DFT results

When B6Eu (Pm-3m, no. 221) is calculated with r2SCAN+rVV10, the total magnetic moment per atom is 0.98 μB/atom. When B6Eu (Pm-3m) is measured, the net moment is 1 μB/atom. We ran HSEsol on A15 GeNb3 (Pm-3n, no. 223) and found that its total magnetic moment per atom is 0.18 μB/atom. When FeGeH6O6 (P1, no. 1) is calculated with B3LYP, the total magnetic moment per atom is 0.14 μB/atom. When monoclinic MoO2 (P21/c, no. 14) is calculated with BEEF-vdW, the total magnetic moment per atom is 0.00 μB/atom. When perovskite FeO3Yb is calculated with B3LYP (remark: in its own antiferromagnetic order), the total magnetic moment per atom is 0.00 μB/atom. When it is measured, the saturation moment per atom is 0.009 μB (orthoferrite, in a saturating field, weak ferromagnetic moment of canted antiferromagnet). When scheelite-type EuO4W is calculated with r2SCAN0, the total magnetic moment per atom is 1.17 μB/atom. When Heusler Ni2HfAl (Fm-3m) is calculated with r2SCAN+rVV10, the total magnetic moment per atom is 0.00 μB/atom. We ran HSE06 on Ru2Si2U (I4/mmm, no. 139) and found that its total magnetic moment per atom is 0.53 μB/atom. We ran HSE06 on Co2O4Si (Pnma, no. 62) and found that its total magnetic moment per atom is 0.21 μB/atom. We ran revTPSS on NbSe3 (P21/m, no. 11) and found that its total magnetic moment per atom is 0.00 μB/atom. We ran vdW-DF-cx on L12 FePt3 (Pm-3m) (remark: in its own antiferromagnetic order) and found that its total magnetic moment per atom is 0.00 μB/atom. In the lab, FePt3 (disordered fcc, Fm-3m) shows a saturation moment per atom of 1 μB (disordered by cold working, low temperature). We ran r2SCAN+rVV10 on kagome Bi5CsTi3 and found that its total magnetic moment per atom is 0.00 μB/atom. When covellite CuS (P63/mmc) is calculated with vdW-DF-cx, the total magnetic moment per atom is 0.00 μB/atom. When olivine-type LiNiO4P is calculated with r2SCAN+D3 (remark: in its own antiferromagnetic order), the total magnetic moment per atom is 0.00 μB/atom. When TiAl3-type Pt3V is calculated with MS2, the total magnetic moment per atom is 0.26 μB/atom. In experiments on Pt3V (I4/mmm), the saturation moment per atom is 0.025 μB (4.2 K, high-field magnetization to 150 kOe). When rock-salt MnS is calculated with rVV10 (remark: in its own antiferromagnetic order), the total magnetic moment per atom is 0.00 μB/atom.